Calculated properties

Formula & Space group & Case & Theory & Result & experiment \\
\hline
cristobalite-type boron arsenate & - & - & r²SCAN & calculated minimum vertical band gap 5.848 eV & - \\
monoclinic La3AgO6 & P2/m, No. 10 & - & DD-PBE0+SOC & calculated minimum vertical band gap 2.825 eV & - \\
trigonal Ba2CdF6 & P-3m1, No. 164 & fixed Ba2MgF6 cell & HSE06 & calculated minimum vertical band gap 7.612 eV & - \\
3R-indium monoselenide & - & uniaxially strained by -2% along [1-100] & GW (G₀W₀@HSE06) & calculated minimum vertical band gap 1.721 eV & unstrained InSe (rhombohedral, R3m): smallest direct gap 1.35 eV \\
trigonal HfSSe & P3m1, No. 156 & 4 GPa & PBEsol0 & calculated minimum vertical band gap 2.446 eV & - \\
hexagonal strontium telluride & P63/mmc, No. 194 & - & DD-r2SCANH & calculated minimum vertical band gap 3.516 eV & SrTe (Fm-3m): smallest direct gap 3.6 eV (optical spectroscopy) \\
trigonal SrGeSO6 & P312, No. 149 & - & PBEsol & calculated minimum vertical band gap 3.933 eV & - \\
GeS2 & I-42d & +1.2% biaxial strain in the (110) plane & r²SCAN & calculated minimum vertical band gap 3.124 eV & - \\
NOBrF4 & I4cm & at 3 GPa & DD-r2SCANH & calculated minimum vertical band gap 4.931 eV & - \\
monoclinic PbH4O2BrCl & Cm, No. 8 & - & HSE06 & calculated minimum vertical band gap 4.961 eV; harmonic average of the effective mass of holes over crystal directions 1.668 m₀ & - \\
trigonal NaLiZnS2 & P3m1, No. 156 & - & SCAN+rVV10 & calculated minimum vertical band gap 2.491 eV & NaLiZnS2 (alloy, P-3m1): band gap 3.41 eV (UV-Vis transmission) \\
monoclinic SrGa4O7 & C2/c, No. 15 & uniaxially strained by +1.6% along [001] & r2SCAN-L & calculated minimum vertical band gap 2.812 eV & - \\